Simulation summary

Task: estimate the LAK result for ordered chalcopyrite ZnSnP2.
Answer: aggregate shear modulus 43.7 GPa, orientation-averaged Young's modulus 108 GPa, polycrystalline Poisson's ratio ν 0.240, single-crystal elastic constant C11 107 GPa, single-crystal elastic constant C12 50.8 GPa and single-crystal elastic constant C13 49.2 GPa

Task: estimate the optB88-vdW result for hcp Zn in P63/mmc.
Answer: mean atomic volume 15.6 Å³ per atom
Measurements on it find a volume of 15.21 Å³/atom (diffraction).

Q: What does BLYP give for cubic ThO2?
A: The formation enthalpy is -4.06 eV per atom.
When ThO2 (Fm-3m) is measured, the formation enthalpy is -293.2 kcal/mol, or -4.238 eV/atom (face-centered cubic, 298 K).

Task: estimate the r2SCAN0 result for SrFe2As2 in I4/mmm, tetragonal.
Answer: mean atomic volume 20.9 Å³ per atom
Experimentally, SrFe2As2 (I4/mmm) has a volume of 19.04 Å³/atom (diffraction).

Q: What does HSEsol give for geikielite (MgTiO3)?
A: The mean atomic volume is 10.0 Å³ per atom.
In experiments on MgTiO3 (R-3), the volume is 10.26 Å³/atom (diffraction).

Task: estimate the SCAN result for AgAsSe2 in R-3m, rhombohedral.
Answer: formation enthalpy -0.09 eV per atom
Measurements on AgAsSe2 (phase not stated) find a formation enthalpy of -54.4 kJ/mol, or -0.141 eV/atom (298 K, EMF).

Task: estimate the r²SCAN result for FeSi2 in Cmce, orthorhombic.
Answer: cell parameter a 9.810 Å, unit cell dimension b 7.700 Å and lattice constant c 7.751 Å
When it is measured, a = 9.877, b = 7.814, c = 7.83 Å (beta, orthorhombic, Cmce setting, powder XRD, on the paper's own axes).

Q: What does LAK give for PrRu4P12 in Im-3?
A: The bulk modulus B_0 is 157 GPa.
As measured, it has a bulk modulus of 207 GPa (filled skutterudite).

Q: What does r2SCAN+U give for calcite-type FeCO3?
A: The mean atomic volume is 9.8 Å³ per atom.
Experiment gives it a volume of 9.77 Å³/atom (diffraction).

Task: estimate the r²SCAN result for D03 Fe3Ga in Fm-3m.
Answer: formation enthalpy -0.06 eV per atom

Task: estimate the RPBE result for NaSi3BO8 in P-1.
Answer: formation enthalpy -2.48 eV per atom

Task: estimate the HSE06+D3 result for Fe3Si in Fm-3m, cubic.
Answer: aggregate shear modulus 90.3 GPa, orientation-averaged Young's modulus 223 GPa and polycrystalline Poisson's ratio ν 0.233
Experiment gives Fe3Si (Fm-3m) a shear modulus of 88 GPa (experimental value quoted from Rausch and Kayser) and a Young's modulus of 203.07 GPa.

Q: What does MS2 give for alpha-CuInSe2?
A: The longitudinal sound velocity is 3.96 km/s, the transverse sound speed c_T is 1.97 km/s and the Debye temperature T_D is 224 K.
As measured, CuInSe2 (I-42d) has a longitudinal speed of sound of 3.77 km/s (diamond-like, literature experiment), a transverse speed of sound of 2.1 km/s (diamond-like, literature experiment) and a Debye temperature of 218 K (chalcopyrite).

Q: What does HSEsol give for pyrite-type OsSe2?
A: The mean atomic volume is 17.1 Å³ per atom.
As measured, OsSe2 (Pa-3) has a volume of 17.52 Å³/atom (diffraction).

Task: estimate the SCAN result for LiZnN in F-43m, cubic.
Answer: mean atomic volume 9.5 Å³ per atom
As measured, it has a volume of 9.67 Å³/atom (diffraction).

Q: What does PBEsol give for rock-salt BaSe?
A: The formation enthalpy is -2.07 eV per atom.
In experiments on BaSe (Fm-3m), the formation enthalpy is -89 kcal/mol (298.15 K).

Q: What does PBEsol, Reuss's bound at 300 K, on the crystal relaxed again in that give for perovskite KZnF3?
A: The bulk modulus B_0 is 74 GPa.
As measured, it has a bulk modulus of 80 GPa (adiabatic).

Q: What does LAK give for Pb2Nb2O3(SeO3)4 in C2/c, monoclinic (on the r2SCAN structure)?
A: The computed E_g^dir is 3.14 eV.

Task: estimate the BLYP result for YbB6 in Pm-3m, cubic.
Answer: cell parameter a 4.150 Å
Experiment gives YbB6 (Pm-3m) a = 4.16 Å (cubic).

Task: estimate the B3LYP result for cubic BaSnO3 in Pm-3m, cubic (on the r2SCAN structure).
Answer: computed E_g^dir 3.17 eV
When it is measured, the smallest direct gap is 3.5 eV (cubic perovskite, approximate).

Task: estimate the GLLB-SC result for ZnAl2O4 spinel (on the r2SCAN structure).
Answer: computed E_g^dir 6.78 eV

Q: What does r2SCAN+D3 give for Bi2MnTe4 in R-3m, rhombohedral (remark: D3 may have made this false)?
A: The aggregate shear modulus is 18.6 GPa, the orientation-averaged Young's modulus is 46.8 GPa, the polycrystalline Poisson's ratio ν is 0.254, the single-crystal elastic constant C11 is 70.7 GPa, the single-crystal elastic constant C12 is 23.0 GPa and the single-crystal elastic constant C13 is 18.9 GPa.

Q: What does optB88-vdW give for GdPd3 in Pm-3m, cubic?
A: The mean atomic volume is 17.7 Å³ per atom.
In the lab, it shows a volume of 16.98 Å³/atom (diffraction).

Q: What does PBE+D3 give for Ba2Cu3O4Cl2 in I4/mmm?
A: The Cu spin magnetic moment m_s is 0.41 μ_B.
In experiments on it, the ordered moment is 0.58 μB (for Cu, 5 K, neutron powder diffraction).